DFT results

Formula, Symmetry, Case, Method, Remark, Result, measured
MnTlF4, P-43m, -, PBE+U, -, largest spin moment on one atom 4.126 μB, "MnTlF4 (phase not stated): ordered moment = 3.13 μB (for Mn, 1.34 K, neutron powder diffraction)"
rutile-type nickel fluoride, -, "(001) biaxial strain, ε = +1.6%", rSCAN, -, largest spin moment on one atom 1.762 μB, "unstrained NiF2 (tetragonal, P42/mnm): ordered moment = 2 μB (for Ni, 23 K)"
calcite-type cobalt carbonate, -, -, r²SCAN, -, largest spin moment on one atom 2.710 μB, -
FeLa2CaO6, R-3, [0001] axis strained uniaxially by +1%, GGA-PBE, -, largest spin moment on one atom 1.856 μB, -
VSr2BaO5, I4/mcm, -, r²SCAN, -, largest spin moment on one atom 0.920 μB, -
Ag2MnSnS4, I-42m, +2% biaxial strain in the (001) plane, revPBE, -, largest spin moment on one atom 4.090 μB, -
manganese(II) chloride, C2/m, "(001) biaxial strain, ε = -1.2%", DFT-LDA, -, largest spin moment on one atom 4.457 μB, -
V6Li5O12, P-1, -, PBE+U, -, largest spin moment on one atom 1.880 μB, -
Re2S4Cl5, P1, -, r2SCAN+rVV10, -, largest spin moment on one atom 0.868 μB, -
Li2CoCl4, Cmmm, +1.5% uniaxial strain along [010], GGA-PBEsol, -, "largest spin moment on one atom 2.464 μB; energy relative to the unstrained cell -0.869 meV/atom; uniaxial stress, positive in tension -0.065 GPa", "unstrained Li2CoCl4 (Cmmm): ordered moment = 2.1 μB (for Co, 1.5 K, zero-field neutron powder diffraction)"
Ag2Cr2MnO7, P-421m, -, r²SCAN, -, largest spin moment on one atom 4.310 μB, -
FePS3, C2/m, +2.4% biaxial strain in the (001) plane, rev-vdW-DF2, not the ground state, "largest spin moment on one atom 3.154 μB; energy relative to the unstrained cell 9.679 meV/atom; mean in-plane stress, positive in tension 3.454 GPa", "unstrained FePS3 (monoclinic layered, C2/m): ordered moment = 4.52 μB (single crystal, for Fe, 2 K, single-crystal neutron diffraction)"